Formula, Symmetry, System, Functional, Result, experiment
cubic sodium cobalt hydride (Na3CoH6), Fm-3m, -, r2SCAN meta-GGA, Bader charge of H -0.50 e, -
hexagonal Ti4GeSiC2, P-6m2, -, r2SCAN meta-GGA, shear modulus 121 GPa; Young's modulus 294 GPa, -
Tl2O3, Fddd, -, r2SCAN meta-GGA, volume 15.9 Å³/atom, Tl2O3 (Ia-3): volume = 14.61 Å³/atom (diffraction)
monoclinic cesium iron chloride (CsFe2Cl7), P21, -, DFT (PBE), density 2.16 g/cm³; energy above competing phases -13 meV/atom; cohesive energy 3.18 eV/atom, -
Cs3Hf2Cl9, P63/mmc, -, r2SCAN+rVV10, magnetic moment 0.00 μB/atom, -
tetragonal barium europium platinum oxide (BaEu2PtO5), P4/mbm, -, r2SCAN meta-GGA, volume 14.7 Å³/atom, BaEu2PtO5 (P-4b2): volume = 14.51 Å³/atom (diffraction)
hexagonal silicon carbide (SiC), P-6m2, -, DFT (PBE), formation energy 0.30 eV/atom, "SiC (F-43m): formation enthalpy = -73.1 kJ/mol (give or take 0.033, at 298 K)"
cubic intermetallic NiCuZnGa, F-43m, -, r2SCAN meta-GGA, magnetic moment 0.00 μB/atom, -
Ca2LaAg2, P4/mbm, -, r2SCAN meta-GGA, density 4.91 g/cm³; cohesive energy 2.99 eV/atom; states at Fermi level 0.654 per eV per atom, -
tetragonal thallium nickel fluoride (Tl2NiF4), I4/mmm, -, r2SCAN+rVV10, volume 16.0 Å³/atom, -
orthorhombic lithium orthoplumbate (Li4PbO4), Cmcm, -, HSE06 hybrid DFT, theoretical least direct gap 3.14 eV; density 5.08 g/cm³; energy above competing phases -26 meV/atom, density = 4.98 g/cm³ (orthorhombic)
ZnBe2MoN4, Pc, -, r2SCAN+rVV10, magnetic moment 0.00 μB/atom, -
monoclinic lithium vanadium oxide (Li5V3O8), C2/c, -, "PBEsol+U, of the electrons alone, at long wavelengths", refractive index 2.538; birefringence 0.476, -
hexagonal intermetallic LaAuIn, P-62m, -, r2SCAN meta-GGA, volume 25.4 Å³/atom, volume = 24.79 Å³/atom (diffraction)
tetragonal calcium nickel rhodium phosphide (CaNiRhP2), I4/mmm, -, r2SCAN meta-GGA, theoretical band gap 0.00 eV, -
cubic intermetallic SrCaPd, F-43m, -, r2SCAN meta-GGA, magnetic moment 0.00 μB/atom, -
tetragonal lithium manganese oxide (Li2MnO2), P42/nmc, "double counting: following, kelvin: 600", "PBEsol+DMFT at 600 K, paramagnetic", gap of the paramagnet by DMFT 3.8 eV; paramagnet's largest lasting local moment along one axis by DMFT 4.8 μB; largest instantaneous local moment along one axis by DMFT 4.83 μB, -
vaterite calcium carbonate (Ama2 model), -, -, PBE0, theoretical band gap 7.43 eV, -
tetragonal potassium calcium tantalum oxide (K2CaTa2O7), I4/mmm, -, r2SCAN meta-GGA, density 5.80 g/cm³; energy above competing phases 6 meV/atom; cohesive energy 6.27 eV/atom, -
tetragonal InPS4, I-4, start: r²SCAN, GW (G0W0 from r2SCAN), theoretical band gap 3.91 eV, band gap = 3.44 eV
SrCa3Mg2P4, P21, -, r2SCAN meta-GGA, density 2.62 g/cm³; energy above competing phases 55 meV/atom; cohesive energy 3.70 eV/atom, -
hexagonal TiVGeC, P63mc, -, r2SCAN meta-GGA, magnetic moment 0.12 μB/atom, -
monoclinic iron chromium bromide (FeCrBr4), P21/c, -, r2SCAN+U+rVV10, formation energy -0.89 eV/atom, -
K2RuO4, Pnma, -, r2SCAN+rVV10, magnetic moment 0.00 μB/atom, -